First-principles data

Calculations on Zr$_3$Ti$_3$BSb$_2$ (P$\bar{6}$2m) with r2SCAN yield a rigidity modulus of 86 GPa and a Young's modulus of 212 GPa. Calculations on B$_3$ON$_2$F (Pnma) with HSE06 yield a calculated bandgap of 6.43 eV. With HSE06, we obtain for SrZn$_2$O$_3$ (Immm) a net spin moment of 0.00 μB per atom. Calculations on Y$_{10}$Al$_3$Th$_4$N$_{12}$ (P$\bar{3}$m1) with r2SCAN yield a volume per atom of 16.7 Å³/atom. Calculations on Ta$_4$Co$_8$Ga$_3$Al (Pm$\bar{3}$m) with r2SCAN yield a calculated bandgap of 0.00 eV. Calculations on Pt$_4$AlGe$_3$ (Pmn2$_1$) with OFR2 yield a mass density of 13.34 g/cm³ and a density of states at the Fermi level of 0.22 per eV per atom. Calculations on Cs$_2$HgO$_2$ (I4/mmm) with r2SCAN+rVV10 yield a volume per atom of 27.4 Å³/atom. In the lab, it shows a volume of 27.46 Å³/atom (diffraction). With r2SCAN+rVV10, we obtain for KSc$_3$SnS$_6$ (P2$_1$/m) a mass density of 3.21 g/cm³, a decomposition energy (negative if stable) of 45 meV atom⁻¹ and a cohesion energy of 5.04 eV atom⁻¹. With r2SCAN, we obtain for Co24Ni5 (I-43m) a net spin moment of 1.62 μB per atom. With HSE06, we obtain for ordered Sr$_{0.5}$Ca$_{1.5}$O$_3$ (P4/nmm) a calculated bandgap of 4.44 eV. Calculations on Ba$_2$PtAu$_2$ (Cmcm) with r2SCAN yield an incompressibility of 45 GPa. Calculations on the (112) surface of BeZnP4 (P43) with r2SCAN (remark: may be polar) yield a surface energy of 0.96 J/m². Calculations on Co2TeO6 (P-31m) with r2SCAN+U yield a net spin moment of 0.00 μB per atom. With r2SCAN, we obtain for KCuTiS$_3$ (Cmcm) an E$_{form}$ of -1.29 eV atom⁻¹. Calculations on In$_8$ZrRu(BO$_3$)$_{10}$(013) surface (P$\bar{1}$) (on: cation) with r2SCAN yield a ΔE$_{ads}$(CO) at a metal/metalloid cation site of -3.02 eV. With r2SCAN+rVV10, we obtain for BaMg$_2$N$_2$ (P$\bar{3}$m1) a mass density of 4.57 g/cm³, a decomposition energy (negative if stable) of 69 meV atom⁻¹ and a cohesion energy of 3.90 eV atom⁻¹.